Within PBEsol, W3TaRh2 (Fmm2, #42) is found to have a V/N of 15.8 Å³ per atom.
Within rVV10, Zr5S2Se6Te2 (P3m1) is found to have an incompressibility of 34 GPa.
InGa2AlP4 (C2/m, #12) was studied in PBEsol, where its lowest zone-center optical phonon frequency (negative if imaginary) equals 67.25 cm⁻¹.
MgTiIrRh (F-43m, #216) was studied in r2SCAN (remark: without LO-TO splitting), where its maximum zone-center phonon frequency (no LO-TO splitting) equals 342 cm⁻¹.
Within PBEsol+D3(BJ), copper antimony ditelluride (Pnma, #62) is found to have a me* of 0.33 m_0.
Y2TeH4 (R-3m, #166) (using the La2TeH4 cell parameters) was studied in PBEsol, where its calculated electronic band gap equals 1.02 eV.
Within r2SCAN, V2Pd (C2/m, #12) is found to have a calculated electronic band gap of 0.00 eV.
GaAs2 (Pa-3) was studied in r2SCAN, where its polycrystalline P-wave velocity equals 4.449 km/s, its speed of sound (shear waves, polycrystal) equals 2.442 km/s and its Debye temperature derived from elastic moduli equals 296.2 K.
Within r²SCAN+rVV10, stannous selenide (P3m1, #156) is found to have a lattice parameter a of 3.921 angstrom, a lattice parameter c of 4.585 angstrom, a density of 5.378 g/cm³, a mean nearest-neighbour distance of 2.744 angstrom, a shortest bond length from Sn to its first coordination sphere of 2.744 angstrom and a longest Sn–neighbour distance in the first coordination sphere of 2.744 angstrom. Experiment gives SnSe (orthorhombic, Pnma) a density of 6.179 g/cm³ (300 K).
Within HSE06, WC-type ruthenium monoboride ((10-10) in-plane biaxial strain of +1%) is found to have a lowest zone-center optical phonon frequency (negative if imaginary) of 525.2 cm⁻¹.
MgZn4S4Te (P1) was studied in PBEsol, where its incompressibility equals 67 GPa.
Within HSE06, FeBi2 (Pnnm, #58) (remark: doubtful: the cell isn't fully relaxed) is found to have a formation enthalpy of 0.21 eV atom⁻¹.
HfTi3O8 (Pm, #6) was studied in r²SCAN50, where its calculated min. direct gap equals 8.408 eV.
Ti2ZrVGe2 (P-4m2, #115) was studied in PET-MAD-S 1.6 (machine-learned potential), where its Γ-point frequency of the computational cell's topmost phonon branch equals 313.6 cm⁻¹ and its E_mix (ref. TiVGe and TiZrGe, both P4/nmm) equals 45.28 meV/atom.
CdY2ScC (P4/mmm, #123) was studied in HSE06, where its single-crystal elastic constant C33 equals 186.8 GPa, its single-crystal elastic constant C44 equals 67.01 GPa, its Poisson's ratio νH in the Hill approximation equals 0.191, its polycrystalline P-wave velocity equals 5.724 km/s, its speed of sound (shear waves, polycrystal) equals 3.539 km/s and its Debye temperature derived from elastic moduli equals 413.0 K.
Within AM05, Cr2Ir (Fd-3m, #227) is found to have a V/N of 11.9 Å³ per atom.
Within PBEsol, Ca4RuIr3Ga2Si2 (Fmm2, #42) is found to have an average DOS within approximately ±0.4 eV of the Fermi level of 0.417 states/eV per atom, a Hill shear modulus of 47.23 GPa, a Young's modulus (Voigt–Reuss–Hill average) of 116.3 GPa, a Γ-point frequency of the computational cell's topmost phonon branch of 382.9 cm⁻¹, an E_mix (ref. Ca2Ir2GaSi and Ca2Ru2GaSi, both P4mm) of -9.845 meV/atom and a Poisson's ratio νH in the Hill approximation of 0.232.
Within PBEsol, B2 ruthenium monoaluminide (Pm-3m, #221) ((110) in-plane biaxial strain of -1%) is found to have a V/N of 13.0 Å³ per atom. In the lab, unstrained RuAl (Pm-3m) shows a volume of 13.39 Å³/atom (diffraction).
Cd5SnS5Te (P3m1, #156) was studied in PBEsol, where its single-crystal elastic constant C44 equals 5.55 GPa, its Poisson's ratio νH in the Hill approximation equals 0.415, its polycrystalline P-wave velocity equals 3.794 km/s, its speed of sound (shear waves, polycrystal) equals 1.442 km/s and its Debye temperature derived from elastic moduli equals 174.4 K.
BiInSb2Te6 (R3m, #160) was studied in LDA, where its formation enthalpy equals -0.18 eV atom⁻¹.
Hf3Au2 (I4/mmm, #139) was studied in WC, where its V/N equals 19.5 Å³ per atom.
Within LDA, Sc2InAlN4 (R-3m, #166) (under uniaxial strain of +2% in the [0001] direction) is found to have a calculated min. direct gap of 1.851 eV.
Hf3S3Se2Te (P3m1, #156) was studied in rVV10, where its V/N equals 25.1 Å³ per atom.
La3LuO6 (P3m1, #156) (under uniaxial strain of +3.6% in the [0001] direction) was studied in PBEsol, where its V/N equals 15.4 Å³ per atom.